Simulation summary

## tetragonal Ti-Ru-Pt-Al compound TiRuPtAl in P4mm, No. 99, (110) face, 11.1 Å slab
PBEsol results
calculated band gap: 0.00 eV

## hexagonal Co-Pd-Ni compound Co2PdNi in P-6m2, No. 187
HSE06 results
calculated band gap: 0.00 eV

## SrPd2GaSi in P4/nmm
HSE06 results
calculated band gap: 0.00 eV

## hexagonal Ni3GeSi in P-6m2, No. 187, (11-20) face, 5.7 Å slab
r2SCAN+rVV10 results
calculated band gap: 0.00 eV

## trigonal francium potassium iodide (Fr2KI3) in P-3m1, No. 164
TPSS results
calculated band gap: 3.96 eV

## orthorhombic yttrium palladium platinum arsenide (Y2PdPtAs2) in Pmc21, No. 26
r²SCAN results
calculated band gap: 0.00 eV

## Mg2CuNiGe2, (010) film, about 12 Å thick ({001} on the underlying tetragonal axes)
HSEsol results
calculated band gap: 0.00 eV

## rhombohedral SnInAlMgO6 in R3, No. 146
HSE06 results
calculated band gap: 4.36 eV

## MgZnO2 in Pmma
vdW-DF2 results
calculated band gap: 2.73 eV
measured: Mg0.5Zn0.5O (alloy): band gap 4.5 eV (film)

## Sc-Ru-Ir compound Sc3Ru2Ir, thin film exposing the (10-10) face, thickness ≈ 8 Å, indexed as {211} in the underlying cubic cell, Co substituted for the outermost Ir
HSE06 results
calculated band gap: 0.00 eV

## cubic Mg-Ni-Al compound MgNi2Al in Fm-3m, No. 225
HSE06 results
calculated band gap: 0.00 eV

## TeO2 in Fdd2, (010) surface, 13.2 Å film
PBEsol results
calculated band gap: 3.12 eV
measured: bulk TeO2 (P41212): band gap 3.58 eV (powder, 295 K, diffuse reflectance)